In experiments on Ba2Bi3 (Immm), the volume is 38.43 Å³/atom (293 K, diffraction). PET-OMat-S (machine-learned potential) predicts that Ba2Bi3 in Immm has a volume of 39.8 Å³ per atom.
WC gives the Ti2AuCu(1 1 0) surface in P4mm (t_film = 4.5 Å) an electronic DOS in a window of about ±0.2 eV centered on the Fermi energy of 1.181 states/eV per atom.
SevenNet-l3i5+D3(BJ) (machine-learned potential) predicts that the InGaS3(10-10) surface in R32 (t_film = 5.5 Å) has a surface energy γ of 0.30 J m-2.
SevenNet-l3i5+D3(BJ) (machine-learned potential) predicts that a neutral oxygen monovacancy (V_O) (4-fold site) in antiferrodistortive strontium titanate (40-atom supercell, referenced to the pure elements) has a ΔE_f of 5.17 eV.
rev-vdW-DF2 predicts that LiSbO2 in P4mm has a lattice parameter along the a axis of 3.794 Å, a length of lattice vector c of 4.060 Å, a calculated density of 4.565 g/cm^3, a mean nearest-neighbor separation of 1.997 Å and a mean interlayer spacing ⟨d⟩ of 4.060 Å.
PBEsol predicts that mercury incorporated on the cadmium sublattice (Hg_Cd) in B32 LiCd (6.25% Hg substitution) has a lattice parameter along the a axis of 6.591 Å, an average bond length at the dopant site (8 nearest neighbors) of 2.848 Å and a volume change per atom of -0.291 %.
PBE predicts that Hf2GeSiO8 in C2 has a lattice parameter along the a axis of 6.828 Å, a b of 10.59 Å and a length of lattice vector c of 4.828 Å.
optB86b-vdW predicts that V substituting for Mo in a sheet of WMoS2Te2 (under +2.4% of biaxial strain in its plane, 25% V) has a M_tot per cell of 0.963 Bohr magnetons and a highest spin moment of any atom of 0.370 Bohr magnetons.